First-principles data

With PBEsol, we obtain for platinum substituting for gallium in D019 Fe3Ga (1 in 6) an a-axis lattice constant of 5.091 Å, a lattice constant c of 4.102 Å, an average distance from the impurity site to the 12 nearest atoms of 2.567 Å and a relative variation of the volume per atom of -0.250 %. With r2SCAN, we obtain for tetragonal C4HgMnN4S4 (I-4) an a-axis lattice constant of 11.35 Å and a lattice constant c of 4.426 Å. When C4HgMnN4S4 (I-4) is measured, a = 11.31, c = 4.254 Å (X-ray diffraction). Calculations on antimony substituting for tellurium (site 1 of 3) in monoclinic Hg2MgTe3 (Cc) (1 in 18) with r2SCAN yield an a-axis lattice constant of 8.011 Å, a lattice constant b of 13.80 Å, a lattice constant c of 8.050 Å, an average distance from the impurity site to the 4 nearest atoms of 2.740 Å and a relative variation of the volume per atom of -0.136 %. With PBEsol, we obtain for tetragonal GeLaRu (P4/nmm) an a-axis lattice constant of 4.291 Å, a lattice constant c of 6.971 Å, a calculated density of 8.090 g/cm^3, a mean NN distance of 2.687 Å and a mean La–neighbor distance (10 nearest neighbors) of 3.182 Å. With r2SCAN, we obtain for tetragonal Nb14PtV (P4/mmm) an a-axis lattice constant of 6.535 Å and a lattice constant c of 6.530 Å. Calculations on selenium substituting for sulfur in NiAs-type titanium(II) sulfide (12.5% Se) with r2SCAN yield an a-axis lattice constant of 3.293 Å, a lattice constant c of 6.448 Å, an average distance from the impurity site to the 6 nearest atoms of 2.560 Å and a relative variation of the volume per atom of 2.077 %. Calculations on vanadium substituting for gallium in wurtzite gallium(III) nitride (P63mc) (1 in 24) with r2SCAN yield an a-axis lattice constant of 3.188 Å, a lattice constant c of 5.184 Å, an average distance from the impurity site to the 4 nearest atoms of 1.980 Å and a relative variation of the volume per atom of 0.350 %. Calculations on Pd substituting for Pt (site 2 of 3) in La3Pt4 (R-3) (1 in 16) with r2SCAN yield an a-axis lattice constant of 13.92 Å, a lattice constant c of 5.839 Å, an average distance from the impurity site to the 8 nearest atoms of 3.038 Å and a relative variation of the volume per atom of -0.006 %. Calculations on Mo substituting for Ti in Heusler TiCo2Sn (Fm-3m) (25% Mo) with PBEsol yield an a-axis lattice constant of 6.012 Å, an average distance from the impurity site to the 8 nearest atoms of 2.602 Å and a relative variation of the volume per atom of 0.426 %. Calculations on hafnium substituting for calcium in cubic calcium metasilicate perovskite (Pm-3m) (1 in 8) with r2SCAN yield an a-axis lattice constant of 3.575 Å and a relative variation of the volume per atom of 0.336 %. With r2SCAN, we obtain for hexagonal GeNi2Sr (P63/mmc) an a-axis lattice constant of 4.097 Å and a lattice constant c of 10.47 Å. With r2SCAN, we obtain for selenium substituting for phosphorus in tetragonal BGaP2 (P-4m2) (1 in 16) an a-axis lattice constant of 3.508 Å, a lattice constant c of 5.144 Å, an average distance from the impurity site to the 4 nearest atoms of 2.379 Å and a relative variation of the volume per atom of 1.228 %.